Calculated properties

ordered Mg0.25Hg0.75Se in P-43m, cubic; r²SCAN; atomic volume 29 Å^3/atom
Ga3PAs2 in P3m1, trigonal, +1% uniaxial strain parallel to [0001]; MACE-MPA-0+D3(BJ) (machine-learned potential); atomic volume 22 Å^3/atom
Pd3FeAg2 in P4/mmm; EAM (force field) (remark: doubtful: it relaxed to a cell whose proportions differ from the given one's by over 8%); atomic volume 15 Å^3/atom
cubic BaFeO3, P = 3 GPa; r²SCAN; atomic volume 12 Å^3/atom [experiment: BaFeO3 (R3m) at ambient pressure: volume = 13.08 Å³/atom (293 K, diffraction)]